mBJ run on LaScNb2O8 (space group I-4), +3% uniaxial strain along [001] finished: calculated electronic band gap = 4.23 eV
LDA run on ordered Mg0.5Cd0.25Zn0.25O (space group P4/mmm) finished: CBM effective mass = 0.22 mₑ
EAM (force field) run on TiCoNi2Al2 (space group P3m1), +1% biaxial strain in the (0001) plane finished: energy relative to the unstrained structure = 1.814 meV/atom, mean in-plane stress σ_∥ (positive = tensile) = 2.063 GPa
GGA-PBEsol run on violarite (FeNi2S4), -1.5% biaxial strain in the (110) plane finished: V/N = 13.9 A^3/atom; vs measured: unstrained FeNi2S4 (Fd-3m): volume 15.14 Å³/atom (diffraction)